PBE+D3(BJ) gives Zn2NCl in No. 156 ((0001)-plane biaxial strain: +1%) (remark: without LO-TO splitting) a top optical phonon of 587 cm⁻¹.

PBEsol predicts that alpha-disodium molybdate ((001)-plane biaxial strain: -1%) (remark: without LO-TO splitting) has a top optical phonon of 900 cm⁻¹. Experiment gives unstrained Na2MoO4 (cubic spinel, Fd-3m) a highest zone-centre phonon of 888 cm⁻¹ (powder, 300 K, Raman spectroscopy).

PET-OMat-S (machine-learned potential) predicts that ordered SnS1.75Se0.25 in No. 160 (remark: without LO-TO splitting) has a top optical phonon of 301 cm⁻¹.

PET-MAD-S 1.6 (machine-learned potential) gives GePb3C6 in No. 8 (remark: without LO-TO splitting) a top optical phonon of 1272 cm⁻¹.

PBEsol gives a 2D sheet of aurous bromide (under an in-plane biaxial strain of +2%) (remark: without LO-TO splitting) a top optical phonon of 245 cm⁻¹.

PBEsol predicts that Sr2H2ClBr in No. 99 (shear strain of +6.75% between the [110] and [001] directions) (remark: without LO-TO splitting) has a top optical phonon of 952 cm⁻¹.

LDA gives rhombohedral graphite (carbon) in No. 166 ((0001)-plane biaxial strain: -2%) (remark: without LO-TO splitting) a top optical phonon of 1725 cm⁻¹. As measured, unstrained C (diamond, Fd-3m) has a highest zone-centre phonon of 1331 cm⁻¹ (Raman).

r²SCAN gives Li2AuIn in F-43m (at 5 GPa) (remark: doubtful; without LO-TO splitting) a top optical phonon of 383 cm⁻¹.

EAM (force field) gives gamma-TiCu in No. 129 (external pressure of 2 GPa) (remark: without LO-TO splitting) a top optical phonon of 276 cm⁻¹.

SevenNet-l3i5 (machine-learned potential) predicts that CaMnF4 in No. 140 (+2.4% biaxial strain in (001), no Poisson relaxation) (remark: without LO-TO splitting) has a top optical phonon of 411 cm⁻¹.

r²SCAN gives zinc-blende ZnS in F-43m (-3.6% biaxial strain in the (001) plane) (remark: without LO-TO splitting) a top optical phonon of 295 cm⁻¹. In the lab, unstrained ZnS (F-43m) shows a highest zone-centre phonon of 278 cm⁻¹ (at 16 K, by Raman scattering).

PBEsol gives rosiaite-type calcium metaantimonate (+2.25% [1-100] uniaxial strain, lateral dimensions fixed) (remark: without LO-TO splitting) a top optical phonon of 636 cm⁻¹.

MACE-MPA-0 (machine-learned potential) predicts that hexagonal lanthanum oxysulphide in No. 164 (remark: without LO-TO splitting) has a top optical phonon of 374 cm⁻¹.

SevenNet-0 (machine-learned potential) predicts that a 2D sheet of hafnium silicon telluride (under an in-plane biaxial strain of +1%) (remark: without LO-TO splitting) has a top optical phonon of 278 cm⁻¹.

PET-OMAD-S (machine-learned potential) predicts that V6AsN2 in No. 149 (remark: without LO-TO splitting) has a top optical phonon of 657 cm⁻¹.

PBEsol gives Li2InSn in No. 225 (same cell size and shape as Li2InPb) (remark: without LO-TO splitting) a top optical phonon of 275 cm⁻¹.